Simulation summary

| Formula | Symmetry | Case | Theory | Remark | Result | measured |
|---|---|---|---|---|---|---|
| La4Au3Ag | Pmm2 | - | GGA-PBEsol | - | Debye temperature (elastic) 127.1 K | - |
| Sc3RuIr2Ga3 | P-62m | - | GGA-PBEsol | - | formation energy per atom -0.78 eV/atom | - |
| LaAu4Al3 | P4/mmm | - | GGA-PBEsol | - | bulk elastic modulus 106 GPa | - |
| Ag2NiGeSe4 | I-4 | AFM, alternating (001) planes | GGA-PBEsol | - | total magnetic moment per atom 0.00 Bohr magnetons per atom | - |
| FeCuNi5 | Imm2 | - | GGA-PBEsol | - | density 9.217 g/cm^3; average distance from each atom to its closest neighbor 2.443 Å; cell parameter a 2.462 Å; lattice constant b 3.510 Å; length of lattice vector c 17.22 Å; average distance from the Cu site to its 12 nearest neighbors 2.479 Å | - |
| GaAlNBi | Pmn21 | - | rev-vdW-DF2 | - | density of states N(E) averaged over approximately EF ± 0.2 eV 0.312 states/eV per atom | - |
| Y2NiPdGe | Imm2 | - | PET-OMat-S (machine-learned potential) | - | bulk elastic modulus 93 GPa | - |
| A15 V3Co | - | ε_biax = -2% in the (110) plane | GGA-PBEsol | - | density of states N(E) averaged over approximately EF ± 0.2 eV 0.776 states/eV per atom; E_strained − E_unstrained 13.07 meV/atom; mean in-plane stress (negative in compression) -8.875 GPa | - |
| VGe2 | I4/mmm | - | HSE | - | bulk elastic modulus 155 GPa | - |
| C6H8N2O2 | P21/c | 0.5 GPa | HSE12s | - | computed smallest direct gap 3.339 eV | - |
| MnCo5P | P4/mmm | - | WC | doubtful: it includes the strain energy of another functional's geometry | formation energy per atom -0.19 eV/atom | - |
| SnPt2S3Se3 | P3m1 | - | LDA | - | computed smallest direct gap 0.882 eV | - |
| Ga2Al2PSb3 | C2 | - | GGA-PBEsol | - | average volume per atom 26.5 A^3/atom | - |
| C5N4 | R3c | - | PET-MAD-S 1.6+D3(BJ) (machine-learned potential) | - | bulk elastic modulus 7 GPa | bulk modulus 4.4 GPa (equation of state under compression) |
| NiPdAuZn3 | I4/mmm | ε_biax = +1.5% in the (110) plane | r²SCAN | - | (110) out-of-plane strain -1.507 % | - |
| LiAg2PCl6 | R3 | - | TM | doubtful: it includes the strain energy of another functional's geometry | formation energy per atom -0.78 eV/atom | - |
| ScMnAsO | P4/nmm | up-down-up-down spin configuration | LDA | - | largest local spin magnetic moment μ_spin 2.406 μB | - |
| Pt2NiAl3 | Fmmm | - | GGA-PBEsol | - | optical reflectivity at a wavelength of 589 nm 63.14 %; real refractive index (589 nm) 2.626; extinction coefficient at 589 nm 3.918; real refractive index (193 nm) 1.070; extinction coefficient at 193 nm 1.874 | - |
| PbMgSe2 | P4/mmm | - | PET-OMat-S (machine-learned potential) | - | modulus of rigidity (Hill average) 29.64 GPa; polycrystalline Young's modulus (Hill) 75.09 GPa; C11 90.30 GPa; C12 50.87 GPa; C13 19.55 GPa; C33 122.3 GPa | - |
| CdP2 | Pna21 | at 2 GPa | HSE | - | average volume per atom 22.7 A^3/atom | CdP2 (Pna21) at ambient pressure: volume 23.07 Å³/atom (diffraction) |
| ordered Ti0.5Zr0.5O2 | C2/m | -3% strain applied along the [001] axis | r²SCAN | doubtful | CBM effective mass 2.02 m_e | - |
| Zr3NO | R-3 | - | AM05 | - | computed VBM–CBM gap 0.00 eV | - |
| In3Al2P3As2 | R3m | - | HSE | - | computed VBM–CBM gap 1.47 eV | - |
| BiTaS4 | C2/m | - | r2SCAN+D3(BJ) | - | density of states N(E) averaged over approximately EF ± 0.2 eV 0.079 states/eV per atom | - |